Q: What does HSE06 give for GaB2P2Sb (space group P3m1) (at 10 GPa)?
A: The theoretical minimum direct energy gap is 1.395 eV.

Task: estimate the r²SCAN result for the aluminum sulfide Al2S3 (space group C2/m).
Answer: theoretical minimum direct energy gap 2.355 eV
As measured, Al2S3 (P61) has a band gap of 4.1 eV.

Q: What does HSEsol give for ordered Mg0.25Cd0.75Se0.25Te0.75 (space group Pm)?
A: The theoretical minimum direct energy gap is 1.383 eV.

Task: estimate the GLLB-SC result for Rb2NaRhF6 (space group Fm-3m).
Answer: theoretical minimum direct energy gap 3.997 eV

Task: estimate the HSEsol result for the silver mercury gallium telluride AgHg2GaTe4 (space group I-42m).
Answer: theoretical minimum direct energy gap 0.590 eV and harmonic average of the effective mass of holes over crystal directions 0.168 mₑ

Q: What does r²SCAN give for Ca6Se3O2 (space group C2/m) (+1% biaxial strain parallel to (001))?
A: The theoretical minimum direct energy gap is 0.645 eV.

Task: estimate the revM11 result for InB5P6 (space group R3).
Answer: theoretical minimum direct energy gap 6.556 eV

Q: What does B3LYP give for the mercury aluminum telluride HgAl2Te4 (space group P-42m)?
A: The theoretical minimum direct energy gap is 1.932 eV.

Q: What does evGW@r2SCAN give for Ba2InO3F (space group P4/nmm) (+2% biaxial strain parallel to (001))?
A: The theoretical minimum direct energy gap is 4.909 eV.

Q: What does PBEsol give for ordered Mg0.75Hg0.25S (space group P-43m) (-2.25% strain applied along the [001] axis)?
A: The theoretical minimum direct energy gap is 1.841 eV.

Q: What does N12-SX give for wurtzite GaN (space group P63mc) (+2.4% uniaxial strain along [1-100])?
A: The theoretical minimum direct energy gap is 3.300 eV.
When unstrained GaN (P63mc) is measured, the band gap is 3.45 eV (298 K, direct).

Q: What does HSE06 give for the scandium gold selenide ScAuSe2 (space group R3m)?
A: The theoretical minimum direct energy gap is 1.722 eV.

Task: estimate the TPSS result for post-perovskite MgGeO3 (space group Cmcm) (-1% biaxial strain parallel to (100)).
Answer: theoretical minimum direct energy gap 2.733 eV
In the lab, unstrained MgGeO3 (Pbca) shows an optical gap of 5.68 eV (polycrystal, 295 K, diffuse reflectance).

Q: What does LC-ωPBE give for Mg2ZnN2 (space group I4/mmm)?
A: The theoretical minimum direct energy gap is 6.291 eV.

Q: What does RS-DDH give for beta-SrGeP2O8 (uniaxially strained by +1% along [010], zero transverse strain)?
A: The theoretical minimum direct energy gap is 8.333 eV.

Q: What does HSE06 give for ZnIn2SnAs4 (space group I-42m) (on the lattice of ZnIn2SnP4)?
A: The theoretical minimum direct energy gap is 1.062 eV.